Simulation summary

## SnGeC2O8 (space group Cmm2), on the lattice of SnGeSi2O8
PBE+rVV10L results
calculated electronic band gap: 2.8 eV

## AgCuNiAl (space group F-43m, #216)
PBEsol results
calculated electronic band gap: 0.0 eV

## HgTeWO6 (space group P-42_1m, #113)
PBE results
calculated electronic band gap: 2.4 eV

## GaAlO3 (space group Cm, #8), +1.6% uniaxial strain along [001], other dimensions held
r²SCAN results
calculated electronic band gap: 3.8 eV
measured: GaAlO3 (alloy, R-3c): band gap = 6.45 eV (film, XPS energy-loss onset)

## LiTaO3 (space group C2/c)
PBE0@PBE results
calculated electronic band gap: 6.8 eV
measured: LiTaO3 (R3c): band gap = 4.7 eV

## TaW (space group Cmmm, #65), -4.5% uniaxial strain along [010], other dimensions held
rSCAN results
calculated electronic band gap: 0.0 eV

## orthorhombic GeS (space group Pnma), +1% biaxial strain in the (100) plane
PBE0 results
calculated electronic band gap: 2.6 eV
measured: unstrained GeS (B16, Pnma): band gap = 1.77 eV

## SnSi2O6 (space group C222, #21), -1.6% biaxial strain in the (001) plane
LDA results
calculated electronic band gap: 3.1 eV

## WMoS3Se (space group P3m1, #156), +1% biaxial strain in the (0001) plane, other dimensions held
HSE06@PBE results
calculated electronic band gap: 1.2 eV

## YSc2AlN4 (space group C2/m), -1% biaxial strain in the (100) plane
PBE results
calculated electronic band gap: 0.3 eV

## Au2S3 (space group Fdd2, #43)
PBEsol results
remark: doubtful: the gap is so narrow that the bands may be crossed or inverted
calculated electronic band gap: 0.1 eV

## Li5ScN2Te (space group P4/mmm, #123)
rSCAN results
calculated electronic band gap: 0.0 eV